Within GFN1-xTB (tight binding), Ge3C (space group P3m1, #156) is found to have a min. optical phonon freq. at Γ (imag. as negative) of 42.76 1/cm.

ScPb2NbO6 (space group Amm2) (+1% biaxial strain in the (001) plane) was studied in PBEsol (remark: doubtful), where its shortest Pb–X distance (X in the first shell) equals 2.380 Å.

R8 Si (+1% [0001] uniaxial strain) was studied in PBEsol, where its computed energy gap equals 0.0 eV. Experimentally, unstrained Si (α) has a band gap of 1.1 eV.

Within PBEsol, ThAu (space group Cmcm, #63) is found to have a compression modulus of 102 GPa.

Within PBEsol, CuAu-ordered GaAlN2 (space group P-4m2) (-1% uniaxial strain along [001]) is found to have a min. optical phonon freq. at Γ (imag. as negative) of 254.4 1/cm and a one-third of the trace of the high-frequency dielectric tensor of 5.202. In the lab, Al0.5Ga0.5N (alloy, P63mc) shows an electronic permittivity of 4.4 (film, in the basal plane, infrared ellipsometry).

HfTi2V3N6 (space group C2/m, #12) (-1% [001] uniaxial strain) was studied in GFN1-xTB (tight binding) (remark: doubtful: it relaxed to a cell whose proportions differ from the given one's by over 8%), where its atomic volume equals 8 Å³ per atom.

Within rev-vdW-DF2, GeSiCSn (space group Pmm2, #25) (under 4.5 GPa pressure) is found to have a mean density of states in a window of roughly ±0.2 eV centred on E_F of 0.263 states/eV per atom and an avg. Fermi velocity v_F of 8.575 10⁵ m/s.

A sheet of Ta2PdS6 was studied in LDA, where its work function Φ equals 5.7 eV.

Within r2SCAN, ZrSiO4 (space group Ima2, #46) (under 3 GPa pressure) is found to have a computed lowest direct bandgap of 4.941 eV.

SnGeBi4Se8 (space group C2/m, #12) was studied in rVV10 (remark: doubtful: the gap is so narrow that the bands may be inverted), where its hole conductivity effective mass (directional harmonic mean) equals 0.159 m_0.

Cs2MoCl3Br3 (space group R3m) was studied in PET-OMat-S (machine-learned potential), where its compression modulus equals 9 GPa.

A sheet of TiPBr (+1.5% in-plane uniaxial strain perpendicular to the shortest lattice vector) was studied in PET-OMat-S (machine-learned potential), where its energy relative to the unstrained structure equals 2.470 meV/atom and its uniaxial stress (tension positive) equals 1.797 N/m.

HfZrO4 (space group P-4m2, #115) (+1% [110] uniaxial strain) was studied in PBEsol (remark: doubtful), where its hole conductivity effective mass (directional harmonic mean) equals 1.507 m_0.

Fe2Co (space group Fmmm) was studied in PBEsol, where its atomic volume equals 11 Å³ per atom.

Sc2AlN3 (space group I4/mmm, #139) ((110) plane strained biaxially by +2.4%, remaining dimensions unchanged) was studied in PET-OMat-S+D3(BJ) (machine-learned potential), where its energy relative to the unstrained structure equals 18.11 meV/atom and its average in-plane stress (tensile positive) equals 10.74 GPa.

Lu2InGaO6 (space group P-3m1) was studied in PBEsol (remark: doubtful), where its one-third of the trace of the high-frequency dielectric tensor equals 5.058 and its static refractive index n(0) averaged over directions equals 2.249.

NiPd (space group Pm-3m, #221) was studied in PBEsol (remark: doubtful: the cell is unstable against strain in DFT), where its elastic constant C11 equals 178.0 GPa, its elastic constant C12 equals 212.9 GPa and its elastic constant C44 equals 139.1 GPa.

Within PBEsol, SrMgVO4 (space group I4mm) is found to have a mean density of states in a window of roughly ±0.2 eV centred on E_F of 0.335 states/eV per atom, a spin polarization ratio near the Fermi energy of 83.68 % and a largest atomic spin magnetic moment of 0.766 μ_B.

Within SevenNet-l3i5 (machine-learned potential), CsLaSn2O6 (space group I-42m, #121) is found to have a formation energy of -1.9 eV atom⁻¹.

Ag2CO3 (space group P2_1/m, #11) (under +2.4% shear between [100] and [010]) was studied in PBE+D3, where its energy relative to the unstrained structure equals 0.183 meV/atom and its τ equals 0.182 GPa.

Zr4CdAlC2 (space group P-6m2, #187) was studied in PBE, where its length of lattice vector a equals 3.328 Å, its c equals 14.99 Å, its density ρ equals 6.100 g/cm^3 and its mean nearest-neighbour (NN) spacing equals 2.507 Å.

W2MoS9 (space group Cmmm, #65) was studied in PET-OMAD-S (machine-learned potential), where its min. optical phonon freq. at Γ (imag. as negative) equals -128.8 1/cm.

Within PBE, Cu2Al2Se3Te (space group C2, #5) (+1.6% [100] uniaxial strain) is found to have a computed energy gap of 0.8 eV.

zinc-blende GaN (space group F-43m) was studied in GFN1-xTB (tight binding) (remark: without LO-TO splitting), where its top zone-centre optical mode equals 409 1/cm. Measurements on it find a highest zone-centre phonon of 552 cm⁻¹.